Ca3Te2S (P-3m1) was studied in r²SCAN+rVV10 (remark: without LO-TO splitting), where its highest phonon wavenumber at q = 0 (without LO–TO splitting) equals 261 cm⁻¹. Within DFT-r2SCAN, BaRhIn2 (Cmcm) (remark: without LO-TO splitting) is found to have a highest phonon wavenumber at q = 0 (without LO–TO splitting) of 157 cm⁻¹. NaTm(SO4)2 (P21/m) was studied in DFT-r2SCAN (remark: without LO-TO splitting), where its highest phonon wavenumber at q = 0 (without LO–TO splitting) equals 1291 cm⁻¹. kyawthuite (BiSbO4) (C2/c) was studied in DFT-r2SCAN (remark: without LO-TO splitting), where its highest phonon wavenumber at q = 0 (without LO–TO splitting) equals 678 cm⁻¹. In experiments on it, the highest zone-centre phonon is 783 cm⁻¹ (powder, Raman). Within r²SCAN+U, Ca2Mn2O7 (P-1) (remark: without LO-TO splitting) is found to have a highest phonon wavenumber at q = 0 (without LO–TO splitting) of 901 cm⁻¹. GeNb2O6 (R3m) was studied in DFT-r2SCAN (remark: without LO-TO splitting), where its highest phonon wavenumber at q = 0 (without LO–TO splitting) equals 955 cm⁻¹. TlZrF5 (P21/c) was studied in DFT-r2SCAN (remark: without LO-TO splitting), where its highest phonon wavenumber at q = 0 (without LO–TO splitting) equals 615 cm⁻¹. Within r²SCAN+rVV10, Ti(IO3)4 (titanium iodate) (P-1) (remark: without LO-TO splitting) is found to have a highest phonon wavenumber at q = 0 (without LO–TO splitting) of 867 cm⁻¹. Within DFT-r2SCAN, Zr2RuPdSb2 (I-42d) (remark: without LO-TO splitting) is found to have a highest phonon wavenumber at q = 0 (without LO–TO splitting) of 223 cm⁻¹. Sc3GaO6 (Cmc21) was studied in DFT-r2SCAN (remark: without LO-TO splitting), where its highest phonon wavenumber at q = 0 (without LO–TO splitting) equals 718 cm⁻¹. NiTe (nickel monotelluride) (R-3m) was studied in r²SCAN+rVV10 (remark: without LO-TO splitting), where its highest phonon wavenumber at q = 0 (without LO–TO splitting) equals 248 cm⁻¹. ScCo2Sn (Fm-3m) was studied in DFT-r2SCAN (remark: without LO-TO splitting), where its highest phonon wavenumber at q = 0 (without LO–TO splitting) equals 277 cm⁻¹. Within DFT-r2SCAN, Y3AsO6 (Cmc21) (remark: has imaginary modes; without LO-TO splitting) is found to have a highest phonon wavenumber at q = 0 (without LO–TO splitting) of 702 cm⁻¹. Within r²SCAN+U, AlTaVO6 (P42nm) (remark: has imaginary modes; without LO-TO splitting) is found to have a highest phonon wavenumber at q = 0 (without LO–TO splitting) of 866 cm⁻¹. CdC2O4·3H2O (P-1) was studied in r²SCAN+rVV10 (remark: without LO-TO splitting), where its highest phonon wavenumber at q = 0 (without LO–TO splitting) equals 3668 cm⁻¹. Within DFT-r2SCAN, Rb3AuGe4 (Pmmn) (remark: without LO-TO splitting) is found to have a highest phonon wavenumber at q = 0 (without LO–TO splitting) of 264 cm⁻¹. KSnVCl6 (P312) was studied in r²SCAN+U+rVV10 (remark: has imaginary modes; without LO-TO splitting), where its highest phonon wavenumber at q = 0 (without LO–TO splitting) equals 292 cm⁻¹. Within r²SCAN+U, ganomalite (Ca5Pb9MnSi9O33) (remark: without LO-TO splitting) is found to have a highest phonon wavenumber at q = 0 (without LO–TO splitting) of 1070 cm⁻¹. ZnTiAs2O6 (Cm) was studied in DFT-r2SCAN (remark: without LO-TO splitting), where its highest phonon wavenumber at q = 0 (without LO–TO splitting) equals 809 cm⁻¹. SrIn4 (I4/mmm) was studied in DFT-r2SCAN (remark: has imaginary modes; without LO-TO splitting), where its highest phonon wavenumber at q = 0 (without LO–TO splitting) equals 178 cm⁻¹. Within DFT-r2SCAN, PbVOF5 (Pbcm) (remark: has imaginary modes; without LO-TO splitting) is found to have a highest phonon wavenumber at q = 0 (without LO–TO splitting) of 1083 cm⁻¹. CoS (cobaltous sulfide) (C2/m) was studied in r²SCAN+rVV10 (remark: without LO-TO splitting), where its highest phonon wavenumber at q = 0 (without LO–TO splitting) equals 372 cm⁻¹. Within DFT-r2SCAN, SrAgAs (P63/mmc) (remark: without LO-TO splitting) is found to have a highest phonon wavenumber at q = 0 (without LO–TO splitting) of 176 cm⁻¹. HfBeSi (P63/mmc) was studied in DFT-r2SCAN (remark: without LO-TO splitting), where its highest phonon wavenumber at q = 0 (without LO–TO splitting) equals 692 cm⁻¹.